- AlAs₆Ga₃In₂ in P1, no. 1, +2.4% biaxial strain in (001), no Poisson relaxation: mBJ calculated band gap 0.9 eV
- HfK₂MgO₄ in C2/m, no. 12, uniaxial strain ε = +1% along [001]: PBE calculated band gap 3.8 eV
- CrMoRu₆ in Pmm2, no. 25, with the lattice vectors of CrMoNi₆: SCAN calculated band gap 0.0 eV
- MgS₂ in R3̄m, no. 166, under +3% shear between [0001] and [11̄00]: PBE calculated band gap 1.0 eV
- ordered Si₀.₅Ge₀.₂₅Sn₀.₂₅ in P3m1, no. 156: r²SCANh calculated band gap 0.0 eV
- SrO in Fm-3m, on the lattice of BaO: GW (G0W0 from PBE) calculated band gap 3.6 eV [measured: unstrained SrO (rock-salt, Fm-3m): band gap = 5.9 eV]
- tetragonal cesium superoxide in I4/mmm, no. 139: rSCAN calculated band gap 0.0 eV
- ScB2N3 in Amm2, on the lattice of AlB2N3: HSE06 calculated band gap 1.7 eV
- Sc₂O₃ (scandia) in R3m, no. 160, uniaxial strain ε = +2.4% along [112̄0]: PBEsol0 calculated band gap 5.3 eV [measured: unstrained Sc2O3 (Ia-3): band gap = 6.3 eV]
- ordered CdSe₀.₅Te₀.₅ in P3m1, no. 156: PBE+D2 calculated band gap 0.2 eV
- MnCl₂ (manganese chloride), 2D form: PBEsol+U calculated band gap 3.5 eV
- ordered Sn₀.₁₂₅Si₀.₃₇₅Ge₀.₅ in P4̄3m, no. 215, -2.25% biaxial strain in (111), no Poisson relaxation: B3PW91 calculated band gap 1.3 eV
- GePt₆Si₂ in P6̄, no. 174, (0001)-plane biaxial strain: +3%: rSCAN calculated band gap 0.0 eV
- CoPd₂Rh in C2/m, no. 12: PBE calculated band gap 0.0 eV
- BiI₈Nb in C2/m, no. 12: HSE03 calculated band gap 0.5 eV
- Bi₄CrEu₂Mn in Imm2, no. 44: PBEsol calculated band gap 0.0 eV